Computed values

Measurements on GeO2 (rutile, P42/mnm) find an optical gap of 5.35 eV (direct-allowed transition). DFT (PBEsol) gives germania in I41/amd, No. 141 a calculated E_g (direct) of 2.472 eV.
DFT (PBEsol) gives Al3YN4 in Cmmm, No. 65 (under biaxial strain of +3% in the (001) plane) a calculated E_g (direct) of 1.621 eV.
DFT (r2SCAN) predicts that GaInLi2O4 in P-6m2, No. 187 has a calculated E_g (direct) of 2.495 eV.
HSEsol gives NbBiLi2O6 in R3, No. 146 a calculated E_g (direct) of 3.044 eV.
HSE06@PBE gives GaAl4P5 in Cm a calculated E_g (direct) of 2.818 eV.
As measured, GaN (2H, P63mc) has a band gap of 3.4 eV. GLLB-SC predicts that gallium nitride in P63/mmc, No. 194 has a calculated E_g (direct) of 2.139 eV.
GLLB-SC predicts that Ti2ZrHfO8 in I-4, No. 82 (+1.5% equibiaxial strain in (001), other strain components zero) has a calculated E_g (direct) of 5.505 eV.
HSE06@PBE gives TaPO5 in C2/c, No. 15 (under biaxial strain of -1.2% in the (100) plane) a calculated E_g (direct) of 5.615 eV.
HSE03 predicts that SnSi13 in R3, No. 146 (same cell size and shape as GeSi13) has a calculated E_g (direct) of 1.803 eV.
HSEsol predicts that cubic SZO has a calculated E_g (direct) of 5.226 eV.
hybrid DFT (HSE06) gives InGaAsP in Pmm2 a calculated E_g (direct) of 0.885 eV.
r2SCANh gives ordered Sc0.8In0.2N in C2/m, No. 12 (-1.5% uniaxial strain parallel to [010]) a calculated E_g (direct) of 2.362 eV.
HSE06@PBE predicts that K4ZnSbAs in R3m has a calculated E_g (direct) of 1.309 eV.
AM05 predicts that HgPbSe2 in R3m, No. 160 has a calculated E_g (direct) of 0.470 eV.
In experiments on unstrained Rh2O3 (III, Pbca), the band gap is 1.2 eV. DFT (PBEsol) predicts that corundum-type rhodium(III) oxide (under biaxial strain of +1.5% in the (10-10) plane) has a calculated E_g (direct) of 0.783 eV.
When Ta2O5 (Amm2) is measured, the band gap is 4.0 eV (powder, diffuse reflectance). DFT-LDA gives Ta2O5 in Pmmn a calculated E_g (direct) of 2.769 eV.
DFT (PBEsol) gives HgBe3S2Se2 in R3m, No. 160 a calculated E_g (direct) of 0.444 eV.
vdW-DF-C09 predicts that ordered GaSe0.5S0.5 in P-6m2, No. 187 has a calculated E_g (direct) of 0.947 eV.
HSE06@PBE gives Cs2Ge2Br3I3 in Pmmm, No. 47 a calculated E_g (direct) of 1.117 eV.
HSE03 predicts that aluminum tantalate in Cmc21, No. 36 has a calculated E_g (direct) of 4.662 eV.
HSE06@PBE gives Zn3MgCa2O6 in R3, No. 146 a calculated E_g (direct) of 3.328 eV.
HSE06@PBE predicts that Ge5Si9 in Cm, No. 8 has a calculated E_g (direct) of 1.536 eV.
Measurements on LaF3 (P-3c1) at ambient pressure find a band gap of 10.0 eV (approximate value). TPSS predicts that LaF3 in P-3m1 (at 12 GPa) has a calculated E_g (direct) of 7.551 eV.
DFT-LDA predicts that Na3OCl in Pm-3m has a calculated E_g (direct) of 2.310 eV.
SCAN predicts that rubidium hexafluoroarsenate in R-3, No. 148 has a calculated E_g (direct) of 5.974 eV.
PBE+SOC predicts that MgGeNP in P3m1, No. 156 has a calculated E_g (direct) of 1.941 eV.
PBE0@PBE gives calomel (mercury(I) chloride) a calculated E_g (direct) of 4.540 eV.
DFT (PBEsol) gives rhombohedral potassium niobate (under an applied pressure of 2 GPa) a calculated E_g (direct) of 2.879 eV.
Measurements on RuSi (P213) find a band gap of 0.26 eV (electrical transport). hybrid DFT (HSE06) gives FeSi-type RuSi in P213 (remark: doubtful: the step to a band edge, which was taken from another method's bands, may not hold here) a calculated E_g (direct) of 0.715 eV.
DFT-LDA gives ScGaLu2O6 in P-6m2, No. 187 (+4.5% shear, axes [11-20] and [1-100]) a calculated E_g (direct) of 2.827 eV.
In experiments on LiF (Fm-3m), the band gap is 13.6 eV (direct, at zone centre). HSE06@PBE gives wurtzite lithium fluoride a calculated E_g (direct) of 9.677 eV.
HSEsol predicts that SnZnSeTe in P-6m2, No. 187 has a calculated E_g (direct) of 0.927 eV.